PAsO₄ [Pnma] ((001) plane strained biaxially by -0.8%) was studied in rev-vdW-DF2 (remark: doubtful), where its electron effective mass m* equals 1.18 mₑ.

Ga₃AlN₄ [P3m1] was studied in PET-OMAD-S (machine-learned potential), where its atomic volume equals 11.2 A^3/atom.

Within DFT-PBE, NiAs-type molybdenum mononitride [P6₃/mmc] ((0001) plane strained biaxially by +0.75%) is found to have a DOS within ~0.2 eV of EF of 0.490 states/eV per atom, an average vF of 6.762 10⁵ m/s, an E(ε) − E(0) of 2.289 meV per atom and an avg. in-plane stress (+ = tension) of 4.753 GPa.

CdHgSnSe₄ [I4̄] was studied in PET-OMat-S (machine-learned potential) (remark: without LO-TO splitting), where its top zone-centre optical mode equals 222 cm^-1.

Within PBE+U, Ca₂TiVO₆ [P1̄] is found to have a ΔEf of -3.25 eV per atom.

Within DFT-PBE, NiGe [Pnma] (on the lattice of PtGe) is found to have a DOS within ~0.4 eV of EF of 0.457 states/eV per atom.

As measured, unstrained GaP (zincblende, F-43m) has an electron mass of 0.35 m_e (X minimum). Within DFT-PBEsol, zinc-blende GaP [F-43m] (+3% shear strain between [110] and [001]) (remark: doubtful) is found to have an electron effective mass m* of 0.33 mₑ.

Pb₂SnTiO₆ [P4/mmm] was studied in SCAN (remark: doubtful: it includes the strain energy of another functional's geometry), where its ΔEf equals -2.08 eV per atom.

Within PET-OMat-S (machine-learned potential), ZrMoN₂ [P3̄m1] ((112̄0) plane strained biaxially by -1.5%) is found to have an E(ε) − E(0) of 8.240 meV per atom and an avg. in-plane stress (+ = tension) of -7.952 GPa.

In the lab, Si (Fd-3m) shows a longitudinal speed of sound of 8.43 km/s (approximate) and a transverse speed of sound of 5.35 km/s (298 K, isotropic average from elastic moduli). In the lab, Si (cubic, Fd-3m) shows a Knoop hardness of 1150 kgf/mm² (298 K). In the lab, Si (phase not stated) shows a Poisson's ratio of 0.22 (single crystal, listed for {111} silicon) and a Debye temperature of 645 K (listed as high-temperature value). lonsdaleite silicon was studied in PET-MAD-S 1.6 (machine-learned potential), where its C44 equals 45.99 GPa, its Poisson's ratio (Voigt–Reuss–Hill average) equals 0.237, its calculated Vickers hardness (empirical relation) equals 8.385 GPa, its isotropic aggregate VP equals 8.360 km/s, its aggregate shear-wave velocity VS equals 4.906 km/s and its Debye temperature ΘD from the average sound velocity equals 594.4 K.

In the lab, unstrained InGaP2 (alloy, F-43m) shows a band gap of 1.9 eV (295 K). InGaP2 [P-4m2] (on the lattice of InGaAs2) was studied in DFT-PBEsol, where its computed lowest direct bandgap equals 0.237 eV.

Within RPBE, Co₂Ni₂Ag [R3̄m] (remark: doubtful: it includes the strain energy of another functional's geometry) is found to have a ΔEf of 0.28 eV per atom.

In₃Ga₂PAs₄ [Imm2] (+4.5% shear, axes [001] and [010]) was studied in DFT-PBE, where its E(ε) − E(0) equals 6.486 meV per atom and its shear component of the stress tensor equals 1.727 GPa.

YLuAl₂O₆ [I4̄2m] (under 15 GPa) was studied in DFT-r2SCAN (remark: without LO-TO splitting), where its top zone-centre optical mode equals 875 cm^-1.

Within PET-OMat-S (machine-learned potential), ZrTi₃Si₄ [Cmc2₁] is found to have a ΔEf of -0.79 eV per atom.

HfNb₂VO₈ [Cmmm] was studied in DFT-PBEsol, where its total magnetic moment per atom equals 0.23 Bohr magnetons per atom.

InPb₃ [Fm3̄m] was studied in DFT-PBE, where its DOS within ~0.2 eV of EF equals 0.629 states/eV per atom.

TiHfCN [P4/mmm] (uniaxially strained by +0.8% along [001]) was studied in DFT-r2SCAN, where its computed energy gap equals 0.00 eV.

Within DFT-PBEsol, Pb₂HfSnO₆ [Pmm2] is found to have a directionally averaged hole effective mass (harmonic mean) of 0.641 mₑ.

Within PET-MAD-S 1.6 (machine-learned potential), Sn₂Bi₂Te₅ [Cm] (remark: without LO-TO splitting) is found to have a top zone-centre optical mode of 125 cm^-1.

YRh₃C [Pm3̄m] (+3% strain along [111], no Poisson relaxation) was studied in r2SCAN+D3(BJ), where its E(ε) − E(0) equals 12.45 meV per atom and its tension-positive uniaxial stress equals 9.132 GPa.

Within DFT-PBEsol, ZrTi₃O₈ [Cm] ((010) plane strained biaxially by +1.5%) is found to have a longest Ti bond length in the first coordination shell of 2.116 Å and a strain component in the direction normal to (010) of -1.220 %.

Within DFT-PBE, an isolated sheet of TiVSe₂Te₂ (remark: doubtful) is found to have a work function φ of 4.65 eV.

Ga3AlAs4 [P3m1] (+1.5% biaxial strain in the (0001) plane, other dimensions held) was studied in GFN1-xTB (tight binding), where its E(ε) − E(0) equals 4.175 meV per atom and its avg. in-plane stress (+ = tension) equals 1.814 GPa.